{"formula": "WS2", "sg": "#194", "case": "+3% uniaxial strain along [1-100]", "xc": "PET-OMat-S+D3(BJ) (machine-learned potential)", "volume [Å³ per atom]": 18, "experiment": "unstrained WS2 (P63/mmc): volume 17.68 Å³/atom (diffraction)"}
{"formula": "TiRh3", "sg": "#221", "xc": "PBE", "density of states within about 0.2 eV of the Fermi level [states/eV per atom]": 0.868, "mean Fermi velocity [10⁵ m/s]": 4.192}
{"formula": "HgSn2", "sg": "#225", "xc": "PBE", "elastic constant C11 [GPa]": 48.87, "elastic constant C12 [GPa]": 37.97, "elastic constant C44 [GPa]": -7.14}
{"formula": "Sn4Ge7Si", "sg": "P3m1", "case": "-0.8% biaxial strain in the (0001) plane", "xc": "GFN1-xTB (tight binding)", "volume [Å³ per atom]": 26}
{"formula": "BiSbSeTe2", "case": "freestanding sheet, +1.6% uniaxial strain in its plane, at right angles to a shortest lattice vector", "xc": "PBEsol", "electron affinity [eV]": 4.7}
{"formula": "Ga5AlSb6", "sg": "#21", "xc": "PBEsol", "computed band gap [eV]": 0.0}
{"formula": "Ca2ZrTiO6", "sg": "R3m", "xc": "SevenNet-0 (machine-learned potential)", "formation energy [eV per atom]": -3.1}
{"formula": "Fe3NiB2", "sg": "#42", "case": "-3% uniaxial strain along [001]", "xc": "PBEsol", "density of states within about 0.2 eV of the Fermi level [states/eV per atom]": 0.762, "spin polarisation near the Fermi level [%]": -22.90, "largest spin moment on one atom [μB]": 1.990, "uniaxial stress, positive in tension [GPa]": -10.40}
{"formula": "alpha-cristobalite GeO2", "sg": "#92", "case": "+2.4% biaxial strain in the (001) plane, other dimensions held", "xc": "HSE06@PBE", "computed smallest direct gap [eV]": 5.272, "experiment": "unstrained GeO2 (rutile, P42/mnm): optical gap 5.35 eV (direct-allowed transition)"}
{"formula": "In2AlGaO6", "sg": "#187", "xc": "PBEsol", "computed smallest direct gap [eV]": 2.107}
{"formula": "rock-salt SrTe", "sg": "Fm-3m", "case": "+1.5% biaxial strain in the (001) plane", "xc": "GW (G0W0 from PBE)", "computed band gap [eV]": 2.9, "experiment": "unstrained SrTe (Fm-3m): smallest direct gap 3.6 eV (optical spectroscopy)"}
{"formula": "NaSi5", "sg": "#113", "xc": "PBEsol+D3(BJ)", "remark": "doubtful: it includes the strain energy of another functional's geometry", "formation energy [eV per atom]": 0.1}
{"formula": "Cr2VAs2I2", "sg": "#12", "case": "-2% biaxial strain in the (001) plane", "xc": "SevenNet-0 (machine-learned potential)", "remark": "doubtful: the cells may differ in a second way, such as a distortion that only some of them made, so their differences needn't come from the stated change", "energy relative to the unstrained cell [meV/atom]": 5.967, "mean in-plane stress, positive in tension [GPa]": -1.927}
{"formula": "GeSi2", "sg": "#164", "case": "-3.6% biaxial strain in the (0001) plane, other dimensions held", "xc": "vdW-DF-C09", "remark": "doubtful: so small a gap may close between the k-points", "computed band gap [eV]": 0.0}
{"formula": "Rb3KMn2F12", "sg": "#115", "xc": "PBE+U", "formation energy [eV per atom]": -2.9}
{"formula": "LiNa2CuSe2", "sg": "#187", "xc": "SevenNet-l3i5 (machine-learned potential)", "volume [Å³ per atom]": 20}